{"formula": "NiSe2", "sg": "P-3m1", "case": "-1.2% biaxial strain in the (0001) plane", "xc": "HSE06+D3(BJ)", "volume [Å³ per atom]": 17, "experiment": "unstrained NiSe2 (Pa-3): volume = 17.67 Å³/atom (diffraction)"}
{"formula": "ordered Sc₀.₅Al₀.₅N", "sg": "P-4m2, no. 115", "case": "P = 8 GPa", "xc": "PET-MAD-S 1.6 (machine-learned potential)", "volume [Å³ per atom]": 12}
{"formula": "Li3H3I2ClBr3", "sg": "Cm", "xc": "DFT-LDA", "volume [Å³ per atom]": 22}
{"formula": "Y₂CuAl₃", "sg": "Cm, no. 8", "xc": "HSE06 hybrid DFT", "volume [Å³ per atom]": 20}
{"formula": "CoNi₃Cu₂Sn₂", "sg": "Fmmm, no. 69", "xc": "MACE-MPA-0 (machine-learned potential)", "volume [Å³ per atom]": 13}
{"formula": "Fr4CuBr3", "sg": "Cmmm", "xc": "r2SCAN+D3(BJ)", "volume [Å³ per atom]": 51}
{"formula": "Mg2BrI3", "sg": "Pm", "xc": "r2SCAN+D3(BJ)", "volume [Å³ per atom]": 33}
{"formula": "GeSi₅", "sg": "Imm2, no. 44", "xc": "PET-MAD-S 1.6 (machine-learned potential)", "volume [Å³ per atom]": 21}